Calculated properties

Measurements on undoped CuGaS2 (chalcopyrite, I-42d) find a band gap of 2.43 eV. At the RS-DDH level, sodium at the copper position (NaCu) in chalcopyrite CuGaS2 (space group I-42d, no. 122) (substituted fraction x = 1/10) shows a theoretical largest spacing between adjacent energy levels near the Fermi level of 2.103 eV and a theoretical occupied-unoccupied gap of 2.103 eV.

At the DFT (PBEsol) level, Au substituting for Cd (site 4 of 7) in Cd7Se2Te5 (space group R3m) (1 in 21) (remark: doubtful: the moment doesn't fit the electron count, so bands are partly filled on this k-mesh) shows a net spin magnetic moment per cell of 0.535 μB and a max. atomic spin moment ms of 0.077 μB.

According to DFT-LDA, the (110) facet of ordered In0.2Ga0.4Al0.4N (space group I4mm, no. 107) (8.6 Å thick film) (remark: doubtful: it includes the strain energy of another functional's geometry) has a specific surface energy of 0.89 J m⁻².

At the r2SCAN meta-GGA level, iron at the palladium position (FePd) (site 1 of 5) in NbPd14Ag (space group P4/mmm, no. 123) (substituted fraction x = 1/28) shows a cell parameter a of 5.601 Å, a cell length c of 7.699 Å, a mean dopant–neighbour distance over the 12 closest atoms of 2.737 Å and an atomic volume change ΔΩ/Ω0 of -0.433 %.

According to PBEsol+DMFT, Rh5Ni4 (space group I4/mmm) has a max. long-lived d moment (PM state) of 0.218 μB, a max. instantaneous d moment of 1.286 μB and a quasiparticle mass enhancement of 1.529.

At the r2SCAN meta-GGA level, a neutral native mercury interstitial (Hg_i) in CdHg6Te7 (space group P1, no. 1) (28-atom cell, chemical potentials of the pure elements) (remark: doubtful: it includes the strain energy of another functional's geometry) shows a formation energy E_f of 1.71 eV.

According to r2SCAN meta-GGA, the (110) facet of CrNi4 (space group I4/m, no. 87) (11.7 Å thick film) has an average distance from each atom to its closest neighbor of 2.402 Å, a distance between the top and bottom atomic planes of the slab of 10.73 Å and a shortest interatomic distance d_min of 2.366 Å.

At the DFT-LDA level, Sc2IrCuAl4 (space group Pm, no. 6) shows an electronic density of states near the Fermi level (within about 0.4 eV) of 0.454 states/eV per atom.

According to DFT (PBEsol), the (100) facet of YNbIr2Sb2 (space group Pmn21, no. 31) (8.9 Å thick film) has a specific surface energy of 1.66 J m⁻².

According to vdW-DF-cx, the (110) facet of CaAuBi (space group F-43m, no. 216) (19.4 Å thick film) has an electronic density of states near the Fermi level (within about 0.2 eV) of 0.175 states/eV per atom.

According to r2SCAN+SOC, lead at the silver position (PbAg) in AgInSe2 (space group R-3m, no. 166) (substituted fraction x = 1/7) (remark: doubtful: it includes the strain energy of another functional's geometry) has a substitution energy E_sub of -0.62 eV.

According to DFT (PBEsol), a neutral nitrogen vacancy defect (VN) (site 2 of 3) in MgTi4N5 (space group Immm, no. 71) (50-atom cell, chemical potentials of the pure elements) has a formation energy E_f of 2.96 eV.